{"formula": "ordered NbWS₃.₅Te₀.₅", "sg": "P3m1", "case": "substitutional Sb on the Nb site (3-fold site), 16.7% Sb", "xc": "r²SCAN+D3(BJ)", "lattice parameter a [Å]": 3.252, "lattice constant c [Å]": 25.69, "average distance from the dopant site to its 3 nearest neighbors [Å]": 2.467, "lattice volume change on a per-atom basis [%]": 0.805}
{"formula": "Ba₃ZrFe₂O₉", "sg": "P3̄m1", "case": "substitutional S on the O site (next to 2 Fe), 3.7% S", "xc": "r²SCAN", "remark": "doubtful: the cells may differ in a second way, such as a distortion that only some of them made, so their differences needn't come from the stated change", "lattice parameter a [Å]": 5.784, "lattice constant c [Å]": 7.082, "average distance from the dopant site to its 2 nearest neighbors [Å]": 2.286, "lattice volume change on a per-atom basis [%]": 4.883}
{"formula": "MgYO₄", "sg": "Cm", "xc": "r²SCAN", "lattice parameter a [Å]": 6.582, "b [Å]": 3.586, "lattice constant c [Å]": 6.018, "mass per unit volume [g cm⁻³]": 4.161, "average nearest-neighbor distance [Å]": 1.891, "average distance from Mg to its 7 nearest neighbors [Å]": 2.233}
{"formula": "Ag₂GeS₃", "sg": "Cm", "xc": "HSE06", "lattice parameter a [Å]": 7.069, "b [Å]": 11.96, "lattice constant c [Å]": 6.443}
{"formula": "Ba₃V₂O₈", "sg": "R3̄m", "case": "substitutional H on the O site (5-fold site), 1 in 16", "xc": "HSE06", "lattice parameter a [Å]": 5.784, "lattice constant c [Å]": 21.26, "⟨d_NN⟩ at the dopant site [Å]": 1.714, "lattice volume change on a per-atom basis [%]": 0.165}
{"formula": "YCu₂BiO₂Se₂", "sg": "P4mm", "case": "substitutional Ti on the Y site, 1 in 4", "xc": "r²SCAN", "lattice parameter a [Å]": 3.861, "lattice constant c [Å]": 8.892, "average distance from the dopant site to its 4 nearest neighbors [Å]": 1.999, "lattice volume change on a per-atom basis [%]": -1.359}
{"formula": "full-Heusler FeCo₂Ge", "case": "substitutional Al on the Ge site, 1 in 8", "xc": "PBEsol", "lattice parameter a [Å]": 5.649, "average distance from the dopant site to its 8 nearest neighbors [Å]": 2.461, "lattice volume change on a per-atom basis [%]": -0.094}
{"formula": "CsRbNa2Se2", "sg": "P4mm", "case": "Sr substituting for Na, 1 in 8", "xc": "r²SCAN", "lattice parameter a [Å]": 5.020, "lattice constant c [Å]": 8.221, "average distance from the dopant site to its 4 nearest neighbors [Å]": 2.990, "lattice volume change on a per-atom basis [%]": 6.220}
{"formula": "BaCu₃O₄", "sg": "Cmmm", "case": "substitutional Ti on the Cu site (site 1 of 2), 1 in 12", "xc": "PBEsol", "lattice parameter a [Å]": 5.531, "b [Å]": 10.93, "lattice constant c [Å]": 3.936, "average distance from the dopant site to its 4 nearest neighbors [Å]": 1.909, "lattice volume change on a per-atom basis [%]": 1.051}
{"formula": "TiPdAu6", "sg": "C2/m", "case": "Cd substituting for Pd, 1 in 4", "xc": "r²SCAN", "lattice parameter a [Å]": 9.000, "b [Å]": 4.100, "lattice constant c [Å]": 8.340, "average distance from the dopant site to its 12 nearest neighbors [Å]": 2.930, "lattice volume change on a per-atom basis [%]": 0.891}
{"formula": "Zr₂O", "sg": "P3̄m1", "xc": "r²SCAN", "lattice parameter a [Å]": 3.276, "lattice constant c [Å]": 5.195}
{"formula": "RuSn₄", "sg": "Ccce", "xc": "r²SCAN", "lattice parameter a [Å]": 6.287, "b [Å]": 12.11, "lattice constant c [Å]": 6.290, "mass per unit volume [g cm⁻³]": 7.985, "average nearest-neighbor distance [Å]": 2.727, "shortest nearest-neighbor distance [Å]": 2.727}
{"formula": "HfCoSi", "sg": "Pnma", "case": "W substituting for Hf, 1 in 8", "xc": "r²SCAN", "lattice parameter a [Å]": 6.299, "b [Å]": 3.769, "lattice constant c [Å]": 7.042, "average distance from the dopant site to its 16 nearest neighbors [Å]": 2.915, "lattice volume change on a per-atom basis [%]": -2.004}
{"formula": "C15 TiCo₂", "case": "substitutional Ir on the Co site, 1 in 16", "xc": "r²SCAN", "lattice parameter a [Å]": 6.624, "average distance from the dopant site to its 6 nearest neighbors [Å]": 2.412, "lattice volume change on a per-atom basis [%]": 2.069}
{"formula": "InS", "sg": "Pnnm", "xc": "r²SCAN", "lattice parameter a [Å]": 4.707, "b [Å]": 10.66, "lattice constant c [Å]": 3.963, "experiment": "a = 4.451, b = 10.65, c = 3.946 Å (orthorhombic, single crystal, 275 K, single-crystal X-ray diffraction, on the paper's own axes)"}
{"formula": "In4ZrTe4", "sg": "P-1", "xc": "r²SCAN", "lattice parameter a [Å]": 4.303, "b [Å]": 7.567, "lattice constant c [Å]": 9.766, "mass per unit volume [g cm⁻³]": 5.991, "average nearest-neighbor distance [Å]": 3.016, "average distance from In to its 4 nearest neighbors [Å]": 3.263}
{"formula": "AlB2-type TaB₂", "case": "substitutional Ti on the Ta site, 1 in 8", "xc": "r²SCAN", "lattice parameter a [Å]": 3.087, "lattice constant c [Å]": 3.297, "average distance from the dopant site to its 12 nearest neighbors [Å]": 2.410, "lattice volume change on a per-atom basis [%]": -0.819}
{"formula": "InNbO₄", "sg": "P2/c", "case": "substitutional Zn on the In site, 1 in 4", "xc": "r²SCAN", "lattice parameter a [Å]": 4.818, "b [Å]": 5.803, "lattice constant c [Å]": 5.120, "average distance from the dopant site to its 6 nearest neighbors [Å]": 2.124, "lattice volume change on a per-atom basis [%]": -1.364}
{"formula": "TaNb₂N₃", "sg": "P3̄m1", "case": "substitutional P on the N site (site 4 of 4), 1 in 24", "xc": "r²SCAN", "lattice parameter a [Å]": 2.983, "lattice constant c [Å]": 16.90, "average distance from the dopant site to its 6 nearest neighbors [Å]": 2.332, "lattice volume change on a per-atom basis [%]": 2.056}
{"formula": "Y₂Ni₄ZnAs₃", "sg": "C222", "xc": "r²SCAN", "lattice parameter a [Å]": 5.638, "b [Å]": 5.639, "lattice constant c [Å]": 9.778}
{"formula": "C15 TaV2", "sg": "Fd-3m", "case": "Ca substituting for Ta, 1 in 8", "xc": "r²SCAN", "lattice parameter a [Å]": 7.182, "average distance from the dopant site to its 16 nearest neighbors [Å]": 3.121, "lattice volume change on a per-atom basis [%]": 3.445}
{"formula": "Hg₃AsS₄Br", "sg": "P6₃mc", "case": "substitutional Cu on the Hg site, 1 in 12", "xc": "PBEsol", "lattice parameter a [Å]": 7.404, "lattice constant c [Å]": 9.300, "average distance from the dopant site to its 3 nearest neighbors [Å]": 2.269, "lattice volume change on a per-atom basis [%]": -0.799}
{"formula": "LaRhSi₂", "sg": "Cmcm", "xc": "PBEsol", "lattice parameter a [Å]": 4.279, "b [Å]": 16.81, "lattice constant c [Å]": 4.185, "mass per unit volume [g cm⁻³]": 6.574, "average nearest-neighbor distance [Å]": 2.583, "shortest nearest-neighbor distance [Å]": 2.368}
{"formula": "AgCu₂PS₄", "sg": "Pmn2₁", "case": "substitutional C on the P site, 25% C", "xc": "r²SCAN", "lattice parameter a [Å]": 7.551, "b [Å]": 6.191, "lattice constant c [Å]": 6.142, "average distance from the dopant site to its 4 nearest neighbors [Å]": 1.863, "lattice volume change on a per-atom basis [%]": -2.815}
{"formula": "KBa₂TlI₆", "sg": "R3", "case": "substitutional Na on the Ba site (site 1 of 2), 1 in 8", "xc": "HSE06", "lattice parameter a [Å]": 8.797, "lattice constant c [Å]": 23.21, "average distance from the dopant site to its 6 nearest neighbors [Å]": 3.385, "lattice volume change on a per-atom basis [%]": -2.482}
{"formula": "hexagonal PdTe", "case": "substitutional Br on the Te site, 1 in 16", "xc": "r²SCAN", "lattice parameter a [Å]": 4.173, "lattice constant c [Å]": 5.760, "average distance from the dopant site to its 6 nearest neighbors [Å]": 2.920, "lattice volume change on a per-atom basis [%]": -0.041}
{"formula": "Zn₂SiO₄-V", "case": "substitutional Co on the Si site, 1 in 4", "xc": "r²SCAN", "lattice parameter a [Å]": 5.769, "b [Å]": 11.62, "lattice constant c [Å]": 8.381, "average distance from the dopant site to its 4 nearest neighbors [Å]": 1.811, "lattice volume change on a per-atom basis [%]": 1.542}
{"formula": "Cu2Sb-type MnAlGe", "case": "substitutional Ti on the Mn site, 1 in 8", "xc": "r²SCAN", "lattice parameter a [Å]": 3.876, "lattice constant c [Å]": 6.061, "average distance from the dopant site to its 12 nearest neighbors [Å]": 2.697, "lattice volume change on a per-atom basis [%]": 2.309}
{"formula": "La₂Ru₂Al", "sg": "Immm", "xc": "r²SCAN", "lattice parameter a [Å]": 4.009, "b [Å]": 6.136, "lattice constant c [Å]": 8.913, "mass per unit volume [g cm⁻³]": 7.679, "average nearest-neighbor distance [Å]": 2.745, "shortest nearest-neighbor distance [Å]": 2.533}
{"formula": "V₁₀Si₆C", "sg": "P3̄1m", "case": "substitutional Nb on the vanadium site (site 3 of 3), 1 in 20", "xc": "r²SCAN", "lattice parameter a [Å]": 7.127, "lattice constant c [Å]": 4.810, "⟨d_NN⟩ at the dopant site [Å]": 2.168, "lattice volume change on a per-atom basis [%]": 1.198}
{"formula": "LaZnF5", "sg": "C2/c", "xc": "r²SCAN", "lattice parameter a [Å]": 9.330, "b [Å]": 6.762, "lattice constant c [Å]": 7.968}
{"formula": "Mo₂Ga₂C", "sg": "P6₃/mmc", "case": "substitutional Sn on the Ga site, 1 in 16", "xc": "r²SCAN", "lattice parameter a [Å]": 3.061, "lattice constant c [Å]": 17.98, "average distance from the dopant site to its 10 nearest neighbors [Å]": 2.933, "lattice volume change on a per-atom basis [%]": 1.158}